1. C<sub>7</sub>H<sub>9</sub>N (space group Fdd2, orthorhombic): r2SCAN+D3(BJ) volume 9 Å³ per atom; vs expt.: volume 9.48 Å³/atom (120 K, diffraction)